| compound | symmetry | system | method | calculated Eg (direct) [eV] | observed |
|---|---|---|---|---|---|
| In₂GaAlO₆ | R3 | - | HSE06@PBE | 3.780 | - |
| GePb₂O₆ | C2 | - | PBE0@PBE | 2.091 | - |
| ScGaO₃ | R3c | +2% biaxial strain in the (0001) plane, other dimensions held | GGA-PBE | 3.144 | - |
| wurtzite MgO | P63mc | +3% biaxial strain in the (11-20) plane | PBE0@PBE | 5.705 | unstrained MgO (rock-salt, Fm-3m): band gap = 7.8 eV (approximate) |
| 8H-ZnS | P63mc | - | HSE | 3.418 | band gap = 3.83 eV (8H) |
| ZrSnS₄ | - | free-standing 2D crystal | HSE06@PBE | 1.840 | - |
| RuIn₃ | P4₂/mnm | +3% uniaxial strain along [001], other dimensions held | HSE06@PBE | 1.097 | - |
| MoSe₂ (molybdenum diselenide) | - | free-standing 2D crystal, +2.4% uniaxial strain in its plane, at right angles to a shortest lattice vector | HSE03 | 1.774 | - |
| LaAgTi₂O₆ | P4/mmm | - | LDA | 2.057 | - |
| O3-NaScO2 | R-3m | +2.4% uniaxial strain along [0001] | PBE+D2 | 4.650 | - |
| Pb₆SnS₇ | R3̄ | - | HSE | 0.559 | - |
| In2PAs | Cm | - | HSE | 0.601 | - |
| ScAlN2 | P3m1 | +0.75% uniaxial strain along [0001] | HSE | 4.460 | - |
| Ba₂BiNbO₆ | Pmm2 | - | HSE06@PBE | 3.368 | Ba2BiNbO6 (double perovskite, R-3): smallest direct gap = 3.24 eV (film, UV-vis transmission and reflection) |
| cubic perovskite lead metastannate | - | - | mBJ | 3.211 | PbSnO3 (Fd-3m): band gap = 2.8 eV (powder, UV-vis diffuse reflectance) |
| KLiNb₂O₆ | C2 | +2.4% biaxial strain in the (001) plane, other dimensions held | GGA-PBEsol | 3.345 | - |